{"compound": "TaCo3Al2", "space_group": "P4/mmm", "method": "DFT-HSE06", "remark": "doubtful: it includes the strain energy of another functional's geometry", "heat of formation [eV per atom]": -0.26}
{"compound": "tantalum arsenide (TaAs)", "space_group": "Fm-3m", "method": "DFT-HSE06", "mean atomic volume [Å3/atom]": 17.7}
{"compound": "CuSnF6", "space_group": "P-31c", "method": "mBEEF", "total magnetic moment per atom [μB per atom]": 0.12}
{"compound": "Ba2LaTaO6", "space_group": "R-3", "method": "MACE-MPA-0 (machine-learned potential)", "heat of formation [eV per atom]": -3.25}
{"compound": "strontium lanthanum gallate (SrLaGaO4)", "space_group": "I4mm", "system": "on the lattice of SrLaAlO4", "method": "DFT-r2SCAN", "orientationally averaged effective hole mass (harmonic average) [mₑ]": 0.839}
{"compound": "TlFeF6", "space_group": "R-3", "method": "DFT (LDA)", "largest single-site spin moment (m_max) [μ_B]": 4.055}
{"compound": "Nb3CrC2N2", "space_group": "P3m1", "system": "no spin", "method": "DFT-PBEsol", "electronic density of states near the Fermi level (within about 0.4 eV) [states/eV per atom]": 0.547, "energy relative to the FM-initialized state [meV per Cr atom]": -28.89}
{"compound": "Mn2AlGaGe2", "space_group": "Imma", "system": "spins alternating (110) planes", "method": "AM05", "remark": "doubtful: it includes the strain energy of another functional's geometry", "energy difference ΔE with respect to the ferromagnetically initialised state [meV per Mn atom]": 147.7}
{"compound": "Fe7Re6", "space_group": "R-3m", "method": "DFT-r2SCAN", "electronic density of states near the Fermi level (within about 0.4 eV) [states/eV per atom]": 0.960, "spin polarization around the Fermi energy [%]": 12.61, "largest single-site spin moment (m_max) [μ_B]": 2.416}
{"compound": "weberite-type Na2NiCrF7", "system": "-0.5% biaxial strain in the (001) plane", "method": "DFT-r2SCAN", "total magnetic moment per atom [μB per atom]": 0.45}
{"compound": "HfFe2O", "space_group": "Cmmm", "system": "spins 120° spiral", "method": "DFT-PBEsol", "average nearest-neighbor distance [angstrom]": 2.092}
{"compound": "GeCl2F2", "space_group": "Fdd2", "method": "GW (G0W0 from HSE06)", "calculated min. direct gap [eV]": 9.078}
{"compound": "CrIr3", "space_group": "Pm-3m", "system": "+0.75% shear strain between [110] and [001]", "method": "DFT-HSE06", "calculated Eg [eV]": 0.00}
{"compound": "C10H10Cl2HgN6O2", "space_group": "P-1", "system": "at 1.5 GPa", "method": "HSE06+D3", "lattice constant a [angstrom]": 3.715, "b lattice parameter [angstrom]": 6.180, "c [angstrom]": 14.28, "crystallographic density Dx [g/cc]": 2.703, "average nearest-neighbor distance [angstrom]": 1.277, "shortest center-to-vertex distance in the N coordination polyhedron [angstrom]": 1.009, "experiment": "C10H10Cl2HgN6O2 (P-1): a = 3.845, b = 6.417, c = 14.854 Å (single crystal, 298 K, single-crystal X-ray diffraction, on the paper's own axes)"}
{"compound": "ordered Mg0.75Zn0.25Sn0.5Si0.5O3", "space_group": "P1", "method": "LAK", "remark": "doubtful: the cell isn't fully relaxed", "heat of formation [eV per atom]": -2.54}
{"compound": "HfCuGa2", "space_group": "Cmcm", "system": "at 8 GPa", "method": "optB88-vdW", "calculated Eg [eV]": 0.00}
{"compound": "Al3Sc2In2N7", "space_group": "I4/mmm", "system": "-1.5% biaxial strain in the (001) plane", "method": "PET-OMAD-S (machine-learned potential)", "ΔE vs. the undeformed cell [meV per atom]": 5.875, "direction-averaged in-plane stress σip (positive for tension) [GPa]": -6.192}
{"compound": "Cu5Zn2Al", "space_group": "I4/mmm", "method": "MACE-MPA-0 (machine-learned potential)", "frequency of the lowest Γ-point optical mode (negative values denote imaginary frequencies) [1/cm]": 116.2}
{"compound": "HfTiVSe6", "space_group": "Cm", "system": "+3% uniaxial strain along [010], other dimensions held", "method": "r²SCAN+D3(BJ)", "electronic density of states near the Fermi level (within about 0.2 eV) [states/eV per atom]": 0.367, "spin polarization around the Fermi energy [%]": 60.32, "largest single-site spin moment (m_max) [μ_B]": 1.489, "ΔE vs. the undeformed cell [meV per atom]": 6.019, "uniaxial stress (+ tensile, − compressive) [GPa]": 2.835}
{"compound": "Gd2Pd6In", "space_group": "P-3m1", "system": "+1.5% uniaxial strain along [0001]", "method": "DFT-PBEsol", "mean atomic volume [Å3/atom]": 18.6}
{"compound": "InAl2BP4", "space_group": "Imm2", "method": "DFT-PBEsol", "calculated Eg [eV]": 0.00}
{"compound": "Hf2Ti2BiSb", "space_group": "I4mm", "method": "DFT (LDA)", "mean atomic volume [Å3/atom]": 19.7}
{"compound": "C14N2H6SeS", "space_group": "P1", "system": "at 4.5 GPa", "method": "r²SCAN+rVV10", "calculated min. direct gap [eV]": 1.696}
{"compound": "Ag7Pb3", "space_group": "C2/m", "system": "at 5 GPa", "method": "EAM (force field)", "mean atomic volume [Å3/atom]": 19.7}
{"compound": "CoIr3Ge2", "space_group": "P-6m2", "system": "on the lattice of PtIr3Ge2", "method": "DFT-r2SCAN", "electronic density of states near the Fermi level (within about 0.2 eV) [states/eV per atom]": 0.635}
{"compound": "MnFeCo16", "space_group": "C2/m", "method": "DFT-r2SCAN", "crystallographic density Dx [g/cc]": 8.802, "average nearest-neighbor distance [angstrom]": 2.435, "lattice constant a [angstrom]": 8.292, "b lattice parameter [angstrom]": 7.517, "c [angstrom]": 7.039, "β angle of the conventional unit cell [degrees]": 115.0}
{"compound": "Y3C2", "space_group": "R-3m", "system": "+1.6% biaxial strain in the (11-20) plane", "method": "DFT-PBEsol", "mean atomic volume [Å3/atom]": 21.2}
{"compound": "molybdenum oxytetrafluoride (MoOF4)", "space_group": "C2/c", "method": "rVV10", "isotropic shear modulus μ (Hill approximation) [GPa]": 6.90, "Young's modulus (Voigt–Reuss–Hill average) [GPa]": 17.88, "νH": 0.296}
{"compound": "Rb2CsRuF6", "space_group": "Fm-3m", "method": "HSE03", "total magnetic moment per atom [μB per atom]": 0.10}
{"compound": "HgBe2Te3", "space_group": "Imm2", "method": "DFT-r2SCAN", "heat of formation [eV per atom]": -0.35}
{"compound": "YCuF6", "space_group": "R-3m", "method": "MS-PBEl", "total magnetic moment per atom [μB per atom]": 0.00}
{"compound": "plutonium(III) oxysulfide (Pu2O2S)", "space_group": "P-3m1", "method": "DFT (LDA)", "largest single-site spin moment (m_max) [μ_B]": 4.552}